Computed values

When WSeTe in P-3m1 (P-3m1 order with 14% unlike pairs) is calculated with rev-vdW-DF2, the V/N is 22.9 Å³/atom. When Ta₅P₆ in P6₃/mcm (+1% [11-20] uniaxial strain) is calculated with PET-OMat-S (machine-learned potential), the V/N is 16.8 Å³/atom. We ran MACE-MPA-0 (machine-learned potential) on VNbO4 in Cmmm (+2% biaxial strain in the (001) plane) and found that its V/N is 11.9 Å³/atom. Experimentally, NbAs (I41md) has a bulk modulus of 179.6 GPa (tetragonal, powder, 300 K, high-pressure XRD). We ran LAK on niobium monoarsenide (NbAs) in I4₁md and found that its bulk elastic modulus is 156 GPa.